Simulation summary

formula & space group & case & theory & result & expt. \\
\hline
orthorhombic As2BaGe2Rh4Sr & Amm2 & - & revTPSS & calculated band gap E_g 0.00 eV & - \\
tetragonal Au3Pt & P4/mmm & - & r²SCAN+rVV10+SOC & density of states N(E) averaged over approximately E_F ± 0.4 eV 0.450 states/eV per atom & - \\
MgPt2In & I4/mmm & +3% biaxial strain in the (001) plane & LDA & density of states N(E) averaged over approximately E_F ± 0.2 eV 0.434 states/eV per atom; avg. Fermi velocity v_F 6.752 10⁵ m/s; energy relative to the unstrained structure 15.37 meV atom⁻¹; ⟨σ_∥⟩ (tension positive) 3.403 GPa & - \\
rhombohedral Cl6SnZn & R-3 & - & r²SCAN & static k value 15.7 & - \\
MgIn2SnN4 & I-42m & - & HSE06 & volume per atom 14.7 Å³ per atom & - \\
La2PtGe3 & Imm2 & - & r²SCAN & density of states N(E) averaged over approximately E_F ± 0.2 eV 0.424 states/eV per atom & - \\
trigonal Al3As2Sb & P3m1 & - & HSE06 & calculated smallest direct gap 1.478 eV & - \\
rhombohedral CoNi2Pd & R-3m & - & r²SCAN & volume per atom 11.9 Å³ per atom & - \\
orthorhombic Ge3Y & Cmcm & +1.6% equibiaxial strain in (010) & r²SCAN-L & density of states N(E) averaged over approximately E_F ± 0.2 eV 0.330 states/eV per atom & - \\
monoclinic Ba2CaPbSe4 & P2/m & - & PBEsol & volume per atom 30.9 Å³ per atom & - \\
monoclinic indium(III) oxide (In2O3) & C2/m & - & r²SCAN & volume per atom 13.2 Å³ per atom & In2O3 (R-3c): volume = 12.61 Å³/atom (diffraction) \\
trigonal CdNa2STe & P3m1 & - & r²SCAN & heat of formation -1.02 eV/atom & - \\
monoclinic CaO2Ru2S4 & C2 & - & PBEsol & heat of formation -0.83 eV/atom & - \\
tetragonal Al3As2P & I-4m2 & - & PET-OMat-S (machine-learned potential) & second-order elastic constant C44 53.36 GPa; ν_VRH 0.258; Vickers hardness H_V from an empirical formula 6.283 GPa; polycrystalline longitudinal sound velocity 6.307 km s⁻¹; polycrystalline transverse sound velocity 3.603 km s⁻¹; elastic Debye temperature θ_D 421.6 K & - \\
hexagonal yttrium disilicide & - & ε = +3.6% along [1-100], all other strain components zero & r²SCAN & average nearest-neighbour interatomic distance 2.629 angstrom; distance from yttrium to the closest atom in its first coordination shell 3.094 angstrom; d_max from Y to its first coordination shell 3.164 angstrom & - \\
cubic HKPd2 & Fd-3m & - & MACE-MPA-0 (machine-learned potential) & volume per atom 17.7 Å³ per atom & - \\